Crystal	Space group	System	Functional	Remark	Result	measured
zirconium sulfide ZrS	P4/nmm	+4.5% shear, axes [100] and [001]	DFT (LDA)	-	N(E) within ~0.2 eV of E<sub>F</sub> 0.654 states/eV per atom	-
InAuPdAg	P3m1	-	DFT (LDA)	-	N(E) within ~0.2 eV of E<sub>F</sub> 0.303 states/eV per atom; average v<sub>F</sub> 8.640 10⁵ m/s	-
AuPd2In	P-3m1	-	DFT (LDA)	doubtful	N(E) within ~0.2 eV of E<sub>F</sub> 0.418 states/eV per atom; average v<sub>F</sub> 6.706 10⁵ m/s	-
CsCl-type RuSi	-	-	DFT-PBE	-	N(E) within ~0.2 eV of E<sub>F</sub> 0.126 states/eV per atom; intraband plasma frequency ω<sub>p</sub> (isotropic average) 5.729 eV; directionally averaged resistivity–mean free path product 16.87 10⁻¹⁶ Ω m²	-
Hf<sub>2</sub>CN	P-3m1	-	DFT-PBE	-	N(E) within ~0.2 eV of E<sub>F</sub> 0.293 states/eV per atom; average v<sub>F</sub> 5.426 10⁵ m/s	-
WC-type NbN	-	at 4.5 gigapascals	LDA (VWN)	-	N(E) within ~0.2 eV of E<sub>F</sub> 0.123 states/eV per atom	-
titanium tantalum silicide TiTaSi<sub>2</sub>	P4/mmm	-	DFT-r2SCAN	-	N(E) within ~0.2 eV of E<sub>F</sub> 0.574 states/eV per atom; intraband plasma frequency ω<sub>p</sub> (isotropic average) 6.301 eV; unscreened plasma energy in the basal plane 6.507 eV; intraband plasma energy for polarisation parallel to the c axis 5.867 eV; directionally averaged resistivity–mean free path product 8.408 10⁻¹⁶ Ω m²; ρλ perpendicular to the c-axis 8.152 10⁻¹⁶ Ω m²	-
rhombohedral Sb	R-3m	+1% uniaxial strain along [1-100], other dimensions held	LDA (VWN)	doubtful	N(E) within ~0.2 eV of E<sub>F</sub> 0.072 states/eV per atom	-
RhCuAl2	Fm-3m	-	DFT-r2SCAN	-	N(E) within ~0.2 eV of E<sub>F</sub> 0.334 states/eV per atom; average v<sub>F</sub> 8.881 10⁵ m/s	-
AlB2-type HfB2	P6/mmm	-	DFT-r2SCAN	-	N(E) within ~0.2 eV of E<sub>F</sub> 0.095 states/eV per atom	-
3R-CaSi<sub>2</sub>	R-3m	at 1 gigapascals	DFT-PBE	-	N(E) within ~0.2 eV of E<sub>F</sub> 0.229 states/eV per atom; average v<sub>F</sub> 4.026 10⁵ m/s	-
barium silicide BaSi	Cmcm	-	optB88-vdW	-	N(E) within ~0.2 eV of E<sub>F</sub> 0.339 states/eV per atom	-
Ti3AlB	Pm-3m	-	DFT-r2SCAN	-	N(E) within ~0.2 eV of E<sub>F</sub> 0.554 states/eV per atom; intraband plasma frequency ω<sub>p</sub> (isotropic average) 3.392 eV; directionally averaged resistivity–mean free path product 14.92 10⁻¹⁶ Ω m²	-
CrB-type CaSi	-	at 6 gigapascals	DFT (LDA)	-	N(E) within ~0.2 eV of E<sub>F</sub> 0.458 states/eV per atom	-
Heusler LiIrGa<sub>2</sub>	-	at 9 gigapascals	DFT-PBEsol	-	N(E) within ~0.2 eV of E<sub>F</sub> 0.353 states/eV per atom; average v<sub>F</sub> 8.600 10⁵ m/s; Hill shear modulus 48.35 GPa; isotropic Young's modulus in the Voigt–Reuss–Hill (VRH) scheme 133.3 GPa; C<sub>11</sub> 201.4 GPa; C<sub>12</sub> 174.1 GPa	-
intermetallic TiAl<sub>3</sub>	Cmmm	constrained to the CuAl<sub>3</sub> lattice	WC	-	N(E) within ~0.2 eV of E<sub>F</sub> 0.515 states/eV per atom; average v<sub>F</sub> 4.754 10⁵ m/s	-
Be	P63/mmc	-1.2% uniaxial strain along [0001]	PBE+D3(BJ)	-	N(E) within ~0.2 eV of E<sub>F</sub> 0.050 states/eV per atom	-
intermetallic RuIrAgMo	P3m1	-	DFT-PBE	-	N(E) within ~0.2 eV of E<sub>F</sub> 0.800 states/eV per atom; average v<sub>F</sub> 4.535 10⁵ m/s	-
CuIr	P4/mmm	-	DFT-r2SCAN	-	N(E) within ~0.2 eV of E<sub>F</sub> 1.453 states/eV per atom; average v<sub>F</sub> 3.559 10⁵ m/s	-
fcc Ca	Fm-3m	+1.5% shear, axes [001] and [110]	DFT-r2SCAN	-	N(E) within ~0.2 eV of E<sub>F</sub> 1.159 states/eV per atom; intraband plasma frequency ω<sub>p</sub> (isotropic average) 4.678 eV; directionally averaged resistivity–mean free path product 12.45 10⁻¹⁶ Ω m²; energy difference ΔE with respect to the unstrained lattice 0.566 meV per atom; shearing stress (τ) 0.265 GPa	-
rock-salt HfN	Fm-3m	-3.6% biaxial strain in the (110) plane	PBE+SOC	-	N(E) within ~0.2 eV of E<sub>F</sub> 0.276 states/eV per atom; average v<sub>F</sub> 11.28 10⁵ m/s	-
WC-type ZrTe	-	-	DFT-r2SCAN	doubtful	N(E) within ~0.2 eV of E<sub>F</sub> 0.150 states/eV per atom	-
Pd	Fm-3m	biaxially strained by +1.5% in the (001) plane	DFT-r2SCAN	-	N(E) within ~0.2 eV of E<sub>F</sub> 2.040 states/eV per atom; average v<sub>F</sub> 2.943 10⁵ m/s; intraband plasma frequency ω<sub>p</sub> (isotropic average) 7.292 eV; unscreened plasma energy in the basal plane 7.301 eV; intraband plasma energy for polarisation parallel to the c axis 7.275 eV; directionally averaged resistivity–mean free path product 4.399 10⁻¹⁶ Ω m²	unstrained Pd (Fm-3m): plasma energy 5.46 eV (Drude fit by eye to infrared optical constants), plasma energy 6.5 eV (crystalline, Drude range up to 0.16 eV, damping 0.16 eV, optical), plasma energy 5.67 eV (from infrared Drude fit, optical)
Na2F	P-3m1	-	DFT-PBEsol	-	N(E) within ~0.2 eV of E<sub>F</sub> 0.160 states/eV per atom; average v<sub>F</sub> 8.179 10⁵ m/s; intraband plasma frequency ω<sub>p</sub> (isotropic average) 3.838 eV; unscreened plasma energy in the basal plane 4.659 eV; intraband plasma energy for polarisation parallel to the c axis 0.880 eV; directionally averaged resistivity–mean free path product 28.19 10⁻¹⁶ Ω m²	-
Cu3Sn	Fm-3m	on the lattice of Cu3Al	DFT-PBEsol	-	N(E) within ~0.2 eV of E<sub>F</sub> 0.184 states/eV per atom; average v<sub>F</sub> 13.38 10⁵ m/s; intraband plasma frequency ω<sub>p</sub> (isotropic average) 8.404 eV; directionally averaged resistivity–mean free path product 9.150 10⁻¹⁶ Ω m²	-
L10 TiGa	P4/mmm	-	DFT-PBEsol	-	N(E) within ~0.2 eV of E<sub>F</sub> 0.699 states/eV per atom; average v<sub>F</sub> 4.251 10⁵ m/s; intraband plasma frequency ω<sub>p</sub> (isotropic average) 4.974 eV; unscreened plasma energy in the basal plane 5.260 eV; intraband plasma energy for polarisation parallel to the c axis 4.346 eV; directionally averaged resistivity–mean free path product 9.398 10⁻¹⁶ Ω m²	-
intermetallic Cu<sub>2</sub>RhPt	I4/mmm	-	DFT-r2SCAN	-	N(E) within ~0.2 eV of E<sub>F</sub> 1.439 states/eV per atom; average v<sub>F</sub> 2.508 10⁵ m/s; Hill shear modulus 56.95 GPa; isotropic Young's modulus in the Voigt–Reuss–Hill (VRH) scheme 156.8 GPa; C<sub>11</sub> 279.1 GPa; C<sub>12</sub> 181.0 GPa	-
L12 TiPd<sub>3</sub>	-	uniaxially strained by +0.8% along [001]	DFT-r2SCAN	doubtful	N(E) within ~0.2 eV of E<sub>F</sub> 0.327 states/eV per atom	-
CaF2-type PtGa<sub>2</sub>	-	-	DFT-PBEsol	-	N(E) within ~0.2 eV of E<sub>F</sub> 0.378 states/eV per atom; average v<sub>F</sub> 10.62 10⁵ m/s; Hill shear modulus 22.80 GPa; isotropic Young's modulus in the Voigt–Reuss–Hill (VRH) scheme 64.61 GPa; C<sub>11</sub> 150.9 GPa; C<sub>12</sub> 119.3 GPa	-
Pb	I41/amd	-	PW91	-	N(E) within ~0.2 eV of E<sub>F</sub> 0.643 states/eV per atom	-
molybdenum vanadium carbide MoVC<sub>2</sub>	R-3m	-	WC	-	N(E) within ~0.2 eV of E<sub>F</sub> 0.569 states/eV per atom; average v<sub>F</sub> 5.128 10⁵ m/s	-
titanium vanadium carbide TiVC<sub>2</sub>	P4/mmm	constrained to the TiNbC<sub>2</sub> lattice	DFT-PBE	-	N(E) within ~0.2 eV of E<sub>F</sub> 0.497 states/eV per atom; average v<sub>F</sub> 3.870 10⁵ m/s	-